DFT results

Au10CdSn (C2, No. 5), biaxial ε∥ = -0.75%, (001) plane by PBEsol → lattice parameter along the a axis 9.926 Å, b-axis length 5.107 Å, lattice parameter c 8.709 Å, mass per unit volume 17.20 g/cc, mean nearest-neighbor separation 2.877 Å, minimum first-shell coordination distance d_min of Cd 2.881 Å
t-selenium, biaxial ε∥ = -1%, (0001) plane by r2SCAN+D3(BJ) → energy difference ΔE with respect to the unstrained lattice 0.937 meV/atom, half-trace of the in-plane stress tensor (compression negative) -0.226 GPa
HfNiSi (F-43m), -2.25% biaxial strain in the (001) plane by PET-OMat-S (machine-learned potential) → energy difference ΔE with respect to the unstrained lattice 17.31 meV/atom, half-trace of the in-plane stress tensor (compression negative) -7.920 GPa
ordered Ba0.5Sr0.5Hf0.5Ti0.5O3 (F-43m, No. 216), (001) in-plane biaxial strain of -2.25%, no out-of-plane cell relaxation by PBE → computed minimum vertical band gap 2.528 eV
R-niobia by PBE → cell volume per atom 14 A^3/atom; vs measured: volume = 14.64 Å³/atom (diffraction)
MnTe (P63/mmc), +3% biaxial strain in the (11-20) plane by WC (remark: doubtful) → DOS near EF (about ±0.2 eV) 0.273 states/eV per atom
CdMg2Bi2 (P-3m1, No. 164) by SevenNet-l3i5 (machine-learned potential) → ΔEf -0.1 eV atom⁻¹
cubic perovskite SrNbO3, uniaxial strain ε = +2.4% along [111] by LDA (remark: doubtful) → DOS near EF (about ±0.2 eV) 0.239 states/eV per atom
tetragonal strontium zirconium oxide (I4/mcm, No. 140) by rigid-ion Morse (force field) → cell volume per atom 14 A^3/atom; vs measured: SrZrO3 (Pnma): volume = 13.79 Å³/atom (diffraction)
NbCo2Pt (P4/mmm, No. 123), +2% [110] uniaxial strain, lateral dimensions fixed by PBEsol → mean nearest-neighbor separation 2.621 Å, minimum first-shell coordination distance d_min of Pt 2.621 Å, maximum distance from Pt to its first-shell neighbors 2.732 Å
KLiMn3O6 (C2, No. 5), 12 GPa by PBEsol → lattice parameter along the a axis 5.206 Å, b-axis length 8.259 Å, lattice parameter c 5.491 Å, mass per unit volume 4.489 g/cc, mean nearest-neighbor separation 1.923 Å, minimum first-shell coordination distance d_min of O 1.843 Å
Mg7SeSTe5 (Cm, No. 8) by WC → cell volume per atom 31 A^3/atom
AuAg2Sb (P-6m2, No. 187) by MACE-MPA-0 (machine-learned potential) → G_VRH 9.77 GPa, VRH-averaged elastic modulus E 28.01 GPa, C11 75.38 GPa, C12 63.16 GPa, C13 63.93 GPa, C33 112.6 GPa
Pb3ZrSn2O9 (Pmm2, No. 25) by PBEsol → cell volume per atom 14 A^3/atom
PdCo2Ni (P21/m, No. 11), biaxial ε∥ = -1%, (100) plane by PBEsol → DOS near EF (about ±0.2 eV) 0.944 states/eV per atom, spin polarization ratio near the Fermi energy -66.29 %, maximum local spin moment 1.729 μB, energy difference ΔE with respect to the unstrained lattice 3.039 meV/atom, half-trace of the in-plane stress tensor (compression negative) -4.065 GPa
Ta3PtSi4 (Pm, No. 6), biaxial ε∥ = -1%, (001) plane by PBEsol → cell volume per atom 15 A^3/atom
SrH4O3 (Pmc21), -1.6% biaxial strain in the (100) plane by PET-OMat-S+D3(BJ) (machine-learned potential) → energy difference ΔE with respect to the unstrained lattice 1.145 meV/atom, half-trace of the in-plane stress tensor (compression negative) -1.223 GPa
NaGaSSe, ultrathin sheet by LDA (remark: doubtful) → vacuum work function 7.6 eV
CdI2-type zirconium diselenide by rev-vdW-DF2 → C33 40.31 GPa, C44 12.68 GPa, Hill-averaged Poisson ratio 0.208
fluorite-type lutetium dihydride (Fm-3m, No. 225) by PBEsol → ΔEf -0.7 eV atom⁻¹; vs measured: formation enthalpy = -208 kJ/mol
Ga3As2Sb (Imm2, No. 44), (001) in-plane biaxial strain of +1.5%, no out-of-plane cell relaxation by PBEsol → half-trace of the in-plane stress tensor (compression negative) 1.962 GPa
Al5NP4 (Imm2) by PET-OMAD-S (machine-learned potential) → bulk modulus B0 94 GPa
ordered PbS0.5Se0.5 (R-3m, No. 166), biaxial ε∥ = +1.5%, (0001) plane by PW91 → cell volume per atom 29 A^3/atom
ordered Sr0.5Ca0.5TiO3 (I-42m, No. 121), shear strain of +4.5% between the [100] and [001] directions by B3LYP → computed VBM–CBM gap 4.1 eV